When NaYC2O6 (#5) (-0.8% uniaxial strain along [100]) is calculated with MACE-MPA-0 (machine-learned potential), the volume is 12.5 Å³ per atom. We ran DFT (PBE) on γ′-tetranickel nitride and found that its magnetic moment is 0.27 μB per atom. When MgRuP2 (#160) (on the lattice of CdRuP2) is calculated with r2SCAN meta-GGA, the mean distance to the nearest neighbour is 2.308 Å and the mean distance from the Mg site to its 4 nearest neighbours is 2.530 Å. We ran GFN1-xTB (tight binding) on hexagonal-diamond germanium (-1.6% biaxial strain in the (10-10) plane) and found that its volume is 23.9 Å³ per atom. Experiment gives unstrained Ge (Fd-3m) a volume of 22.64 Å³/atom (298 K, diffraction). When rock-salt CrN (Fm-3m) is calculated with DFT (PBE) (remark: not the ground state), the density of states within about 0.2 eV of the Fermi level is 1.012 states/eV per atom, the mean Fermi velocity is 2.144 10⁵ m/s, the spin polarisation near the Fermi level is 76.84 % and the largest spin moment on one atom is 2.421 μB. When it is measured, the ordered moment is 2.4 μB (for Cr, in the orthorhombic phase below the Néel point, by neutron diffraction). We ran HSE06 hybrid DFT on SnTiO3 (#148) and found that its computed smallest direct gap is 2.902 eV. When Ti2HfO5 (Cm) is calculated with DFT (PBEsol), the shortest distance from O to its first shell of neighbours is 1.842 Å and the longest distance from O to its first shell of neighbours is 2.231 Å. When W4Se7Te (Pm) (-0.8% biaxial strain in the (001) plane) is calculated with GFN1-xTB (tight binding), the volume is 18.6 Å³ per atom. We ran DFT (PBEsol) on grattarolaite (Fe3PO7) (#160) (remark: not the ground state; without LO-TO splitting) and found that its highest zone-center phonon is 1015 cm⁻¹. When HfNCl (hafnium nitride chloride) (#166) (+1.5% biaxial strain in the (0001) plane, other dimensions held) is calculated with PBE+D3(BJ) (remark: without LO-TO splitting), the highest zone-center phonon is 621 cm⁻¹. Experimentally, unstrained HfNCl (R-3m) has a highest zone-centre phonon of 633 cm⁻¹ (Raman spectroscopy). We ran vdW-DF-cx on Sc2InGaSe6 (#146) and found that its electron effective mass is 0.25 electron masses. When Al2PAs (#160) is calculated with DFT-LDA, the computed band gap is 1.27 eV. When SnSi3C2Ge2 (Cmm2) (at 7.5 GPa) is calculated with SCAN, the density of states within about 0.2 eV of the Fermi level is 0.185 states/eV per atom. We ran PET-OMat-S (machine-learned potential) on TiSiO4 (titanium orthosilicate) (#65) (+1% biaxial strain in the (001) plane, other dimensions held) (remark: without LO-TO splitting) and found that its highest zone-center phonon is 807 cm⁻¹. When In2GaAlO6 (R3) (at 8 GPa) is calculated with PBE+D3, the electron effective mass is 0.23 electron masses. We ran MACE-MPA-0 (machine-learned potential) on InGaNAs (#156) (+2.4% uniaxial strain along [11-20]) and found that its volume is 19.9 Å³ per atom. We ran DFT (PBE) on CoAgAlSb (Pmn21) and found that its lattice constant a is 3.881 Å, its lattice constant b is 6.821 Å, its lattice constant c is 5.202 Å, its density is 7.610 g/cm³ and its mean distance to the nearest neighbour is 2.535 Å. When Cu2AlGaO4 (#164) is calculated with DFT (PBE), the formation energy is -1.66 eV per atom. We ran DFT (PBEsol) on W2MoO9 (#65) and found that its formation energy is -2.07 eV per atom. We ran HSEsol on TiGeSi2N4O2 (#1) (+1% uniaxial strain along [010]) and found that its computed band gap is 3.99 eV. We ran DFT (PBEsol) on TiIr3O8 (#65) (+2% uniaxial strain along [001], other dimensions held) (remark: doubtful) and found that its energy relative to the unstrained cell is 6.606 meV/atom. We ran rev-vdW-DF2 on Sc2Ge2Te5 (P-3m1) (-1% uniaxial strain along [1-100]) and found that its energy relative to the unstrained cell is 0.627 meV/atom and its uniaxial stress, positive in tension is -0.667 GPa. When RuSi2 (Fm-3m) is calculated with r2SCAN meta-GGA, the volume is 14.9 Å³ per atom. When Cd4SSe3 (#8) is calculated with RPBE, the volume is 29.5 Å³ per atom.